Calculated properties

TiVCo2Si2 in No. 26 by PET-OMat-S (machine-learned potential) => lowest optical phonon frequency at Γ (imaginary shown as negative) 134.9 cm-1
zirconium tetrabromide in No. 13, keeping the ZrCl4 lattice by LDA => calculated E_g^dir 2.290 eV
RbAgF3 in No. 221, initialized in the I4/mcm phase by LDA => theoretical density 5.391 g/cc, mean nearest-neighbor separation 2.304 Å, lattice constant a 4.256 Å, d_min(Ag–any atom) 2.128 Å
Hf3P4 in I-43d by PET-OMat-S (machine-learned potential) => volume per atom 17.2 Å³ per atom
VFeCoZn in No. 215 by PBE => E_form -0.14 eV atom⁻¹
cubic CsPbBr3 in Pm-3m by r2SCAN => volume per atom 41.7 Å³ per atom [measured: volume 40.45 Å³/atom (diffraction)]
Hf2Zr2SnO10 in R-3m by PBEsol => volume per atom 10.8 Å³ per atom
NiGa2S4 in C2/m by rev-vdW-DF2 => shortest S nearest-neighbour distance 2.235 Å, longest S–neighbour distance in the first coordination sphere 2.390 Å
SrSc2TiO6 in No. 155 by PBEsol (remark: doubtful) => hole effective mass (harmonic mean over directions) 1.566 m0
Sc4CdPb in No. 187, under uniaxial strain of +2% in the [1-100] direction by PET-MAD-S 1.6 (machine-learned potential) => ΔE vs. the undeformed cell 2.117 meV/atom, uniaxial tensile stress (negative in compression) 1.399 GPa
RbMgNdHg in No. 216 by PBE (remark: not the ground state; doubtful: the cells may be in different spin or electronic states, so their differences needn't come from the stated change) => electronic density of states near the Fermi level (within about 0.2 eV) 5.097 states/eV per atom, average band velocity magnitude at E_F 0.684 10⁵ m/s, spin polarisation in the vicinity of the Fermi level 80.10 %, highest spin moment of any atom 3.595 Bohr magnetons
galena (PbS) in Fm-3m, at 6 GPa by PBE (remark: without LO-TO splitting) => highest-frequency Γ mode without LO–TO splitting 104 cm-1 [measured: PbS (Fm-3m) at ambient pressure: highest zone-centre phonon 65.04 cm⁻¹ (300 K, zone-centre TO phonon)]